Computed values

| crystal | space group | case | theory | remark | result | experimental value |
|---|---|---|---|---|---|---|
| GaSc2Sb | Cmcm, orthorhombic | -3.6% [001] uniaxial strain | r²SCAN | - | lattice parameter a 4.225 Å; b-axis lattice constant 21.93 Å; unit-cell edge length c 3.879 Å; density ρ 5.200 g/cm^3; mean nearest-neighbour distance 2.788 Å; longest Sc bond length in the first coordination shell 3.221 Å | - |
| TiK2Br4I2 | C2/m, monoclinic | - | HSE | - | lattice parameter a 13.33 Å; b-axis lattice constant 7.543 Å; unit-cell edge length c 7.788 Å; density ρ 3.554 g/cm^3; mean nearest-neighbour distance 2.769 Å; cell angle beta (conventional cell) 123.4 ° | - |
| Ga3Co4Cr | P4/mmm, tetragonal | at a pressure of 4 GPa | GGA-PBEsol | - | lattice parameter a 2.824 Å; unit-cell edge length c 11.22 Å; density ρ 9.226 g/cm^3; mean nearest-neighbour distance 2.432 Å; distance from chromium to the closest atom in its first coordination shell 2.406 Å; longest Cr bond length in the first coordination shell 2.406 Å | - |
| Ru3WZr2Si3 | Amm2, orthorhombic | under biaxial strain of +3% in the (001) plane | r²SCAN | - | lattice parameter a 3.845 Å; b-axis lattice constant 11.30 Å; unit-cell edge length c 6.484 Å; density ρ 8.882 g/cm^3; mean nearest-neighbour distance 2.532 Å; distance from silicon to the closest atom in its first coordination shell 2.433 Å | - |
| MoW3Se4Te4 | Pm, monoclinic | - | r2SCAN+D3(BJ) | - | lattice parameter a 6.104 Å; b-axis lattice constant 3.384 Å; unit-cell edge length c 13.97 Å; density ρ 8.479 g/cm^3; mean nearest-neighbour distance 2.622 Å; cell angle beta (conventional cell) 90.36 ° | - |
| CoIrV6 | I4/mmm, tetragonal | - | GGA-PBEsol | - | lattice parameter a 4.143 Å; unit-cell edge length c 11.80 Å; density ρ 9.132 g/cm^3; mean nearest-neighbour distance 2.527 Å | - |
| Ni4La2Sb2CN | C2/m, monoclinic | +1.5% [010] uniaxial strain | r²SCAN | - | lattice parameter a 12.00 Å; b-axis lattice constant 4.020 Å; unit-cell edge length c 6.922 Å; density ρ 7.782 g/cm^3; mean nearest-neighbour distance 2.134 Å; distance from nitrogen to the closest atom in its first coordination shell 1.889 Å | - |
| TiZrK2O6 | Cm, monoclinic | +1.6% [100] uniaxial strain | HSE | - | lattice parameter a 10.81 Å; b-axis lattice constant 4.057 Å; unit-cell edge length c 7.070 Å; density ρ 3.860 g/cm^3; mean nearest-neighbour distance 1.963 Å; distance from oxygen to the closest atom in its first coordination shell 1.438 Å | - |
| C4H7BrINTe2 | Cc, monoclinic | +1% [001] uniaxial strain | HSE | - | lattice parameter a 18.69 Å; b-axis lattice constant 6.521 Å; unit-cell edge length c 13.47 Å; density ρ 2.958 g/cm^3; mean nearest-neighbour distance 1.471 Å; distance from hydrogen to the closest atom in its first coordination shell 1.085 Å | - |
| TiHf2O5 | Cmc21, orthorhombic | at a pressure of 8 GPa | r²SCAN | doubtful: the cell's symmetry or starting geometry may have kept it from a lower structure | lattice parameter a 3.991 Å; b-axis lattice constant 9.821 Å; unit-cell edge length c 10.38 Å; density ρ 7.912 g/cm^3; mean nearest-neighbour distance 2.012 Å; distance from hafnium to the closest atom in its first coordination shell 1.962 Å | - |
| C2H3As | Cmc21, orthorhombic | - | HSE06+D3 | - | lattice parameter a 6.651 Å; b-axis lattice constant 5.899 Å; unit-cell edge length c 9.304 Å; density ρ 1.855 g/cm^3; mean nearest-neighbour distance 1.247 Å | - |
| RuBi2O6 | C2/m | +1.6% biaxial strain in the (100) plane | r²SCAN | - | lattice parameter a 15.64 Å; b-axis lattice constant 3.846 Å; unit-cell edge length c 8.185 Å; density ρ 8.499 g/cm^3; mean nearest-neighbour distance 2.055 Å; distance from bismuth to the closest atom in its first coordination shell 2.314 Å | - |
| Al6AgCoRu2 | Amm2, orthorhombic | at a pressure of 5 GPa | r²SCAN | - | lattice parameter a 4.351 Å; b-axis lattice constant 4.354 Å; unit-cell edge length c 14.10 Å; density ρ 6.601 g/cm^3; mean nearest-neighbour distance 2.522 Å; distance from silver to the closest atom in its first coordination shell 2.556 Å | - |
| Ga8Mn3Hf | P3m1, trigonal | at a pressure of 3 GPa | r²SCAN | - | lattice parameter a 5.154 Å; unit-cell edge length c 8.173 Å; density ρ 7.958 g/cm^3; mean nearest-neighbour distance 2.634 Å; distance from manganese to the closest atom in its first coordination shell 2.905 Å; longest Mn bond length in the first coordination shell 3.190 Å | - |
| Cu4Ni | P42/m, tetragonal | at a pressure of 4 GPa | r²SCAN | - | lattice parameter a 5.617 Å; unit-cell edge length c 6.957 Å; density ρ 9.467 g/cm^3; mean nearest-neighbour distance 2.476 Å; distance from nickel to the closest atom in its first coordination shell 2.474 Å; longest Ni bond length in the first coordination shell 2.512 Å | - |
| Sn2Nb | Fddd, orthorhombic | under biaxial strain of -0.8% in the (001) plane | r²SCAN | - | lattice parameter a 5.644 Å; b-axis lattice constant 9.810 Å; unit-cell edge length c 19.31 Å; density ρ 8.209 g/cm^3; mean nearest-neighbour distance 2.880 Å; distance from tin to the closest atom in its first coordination shell 2.874 Å | Sn2Nb (Fddd): a = 5.648, b = 9.86, c = 19.127 Å (diffraction, on the paper's own axes); unstrained Sn2Nb (Fddd): density 8.08 g/cm³ |